Simulation summary

formula & symmetry & case & theory & ΔH$_{f}$ [eV atom⁻¹] & experiment \\
\hline
SrAlSiH & P3m1 & - & r²SCAN & -0.5 & - \\
rhombohedral HoOF & - & - & r2SCAN+rVV10 & -4.3 & formation enthalpy = -1220 kJ/mol, or -4.21 eV/atom (powder, 298 K, oxide melt drop solution calorimetry) \\
brannerite-type V$_{2}$CdO$_{6}$ & - & - & r2SCAN+U & -2.2 & - \\
Ir$_{3}$GaSe$_{5}$ & P2$_{1}$ & no spin & r2SCAN+rVV10 & -0.4 & - \\
Au$_{3}$FeCl$_{6}$ & R-3 & - & r2SCAN+U+rVV10 & -0.6 & - \\
USrNaTe$_{3}$ & C2/m & - & PBE & -1.1 & - \\
PtTeSe & P21 & - & r2SCAN+D3 & -0.3 & - \\
Al$_{2}$CaSiO$_{6}$ & Cc & - & r²SCAN & -3.3 & Al2CaSiO6 (phase not stated): formation enthalpy = -3293 kJ/mol (298 K) \\
SnPt$_{3}$ & I4/mmm & - & PBE & -0.3 & SnPt3 (Pm-3m): formation enthalpy = -200 kJ/mol (give or take 0.022, at 298 K, by direct calorimetry) \\
In$_{4}$Ba$_{5}$Te$_{4}$S$_{7}$ & Imm2 & - & r²SCAN & -1.6 & - \\
SrCm$_{2}$HfO$_{6}$ & P2$_{1}$/c & - & r²SCAN & -3.5 & - \\
FeCsO$_{2}$ & I-42d & - & HSE06 & -1.7 & - \\
LaGeSi & Cmcm & - & PBE & -0.5 & - \\
OsSbTe & P2$_{1}$/c & - & PBE & -0.1 & - \\
SiB$_{2}$O$_{5}$ & I-4 & - & r²SCAN & -2.7 & - \\
VNaO$_{2}$F$_{2}$ & I4$_{1}$md & - & r2SCAN+rVV10 & -2.7 & - \\
NiVNb & R-3m & - & r²SCAN & -0.2 & - \\
ZnTi$_{2}$N & Cmcm & - & r²SCAN & -1.2 & - \\
Ti$_{4}$P$_{3}$ & I-43d & - & PBE & -1.2 & - \\
FeSr$_{4}$O$_{5}$ & C2 & - & r2SCAN+rVV10 & -2.6 & - \\
MnH2 & P-3m1 & - & r2SCAN+rVV10 & 0.0 & - \\
NiCeB$_{4}$ & Cmmm & - & r²SCAN & -0.5 & - \\
CrSeF & Cm & - & PBE & -1.3 & - \\
PbF$_{2}$ & P-3m1 & - & PBE & -2.2 & PbF2 (orthorhombic, Pnma): formation enthalpy = -677 kJ/mol \\